Calculated properties

At the PBEsol level, AgMg$_{2}$GaS$_{4}$ (I-42m) (remark: doubtful) shows a directionally averaged hole effective mass (harmonic mean) of 2.041 mₑ.
According to r2SCAN, MgIrZn2 (I-4m2) has an a-axis length of 3.767 Å, a lattice parameter c of 8.127 Å, a crystal density of 10.00 g/cm^3 and a mean NN distance of 2.664 Å.
At the HSEsol level, C54 TiSi2 (Fddd) shows a theoretical band gap of 0.00 eV. In the lab, it shows a band gap of 0 eV (a metal, no gap).
According to r2SCAN, Ag$_{2}$ZnSnS$_{3}$Se (P1) has a formation energy per atom of -0.50 eV atom⁻¹.
At the r2SCAN level, CdPbSSe (R3m) (remark: without LO-TO splitting) shows a top zone-centre optical mode of 230 cm⁻¹.
According to PBEsol, Ba$_{2}$In$_{2}$O$_{5}$ (P4/mmm) (remark: doubtful: the gap is so narrow that the bands may be inverted) has an effective mass of electrons of 0.16 mₑ.
According to r2SCAN, MgZrIrRh (F-43m) (lattice fixed to that of MgTiIrRh) has an electron-phonon resistivity at 300 K of 6.3 micro-ohm cm.
According to PBEsol, Cs$_{2}$CN$_{2}$ (C2/m) has a formation energy per atom of -0.51 eV atom⁻¹.
At the r2SCAN level, ordered In$_{0.5}$Al$_{1.5}$Ru (P4/mmm) shows a formation energy per atom of -0.47 eV atom⁻¹.
According to LDA, SrMgRh2Ge2 (P-3m1) has an atomic volume of 18.6 Å^3/atom.
At the PBEsol level, Fe$_{2}$Co (I4/mmm) (8 GPa) shows an atomic volume of 10.7 Å^3/atom.
At the HSE03 level, Al5AsSb4 (R3m) (-1.6% biaxial strain in the (0001) plane) shows a theoretical band gap of 0.99 eV.
According to PBEsol, MgZn$_{3}$TeS$_{2}$Se (Amm2) (remark: doubtful) has a static relative permittivity of 10.0.
According to r2SCAN, Ca$_{3}$Li$_{2}$Al (P4/mmm) has a ρλ figure of merit for c-axis transport of 20.62 10⁻¹⁶ Ω m².
At the r2SCAN+D3(BJ)+SOC level, NbAsS (Immm) (lattice fixed to that of NbPS) shows a N(E) within ~0.2 eV of E$_{F}$ of 0.645 states/eV per atom.
At the PBEsol level, AgScS2 (I-42d) shows a directionally averaged hole effective mass (harmonic mean) of 1.110 mₑ, a G$_{VRH}$ of 8.69 GPa, a Hill Young's modulus E$_{H}$ of 24.95 GPa, a second-order elastic constant C$_{11}$ of 69.54 GPa, a second-order elastic constant C$_{12}$ of 57.57 GPa and a second-order elastic constant C$_{13}$ of 62.87 GPa.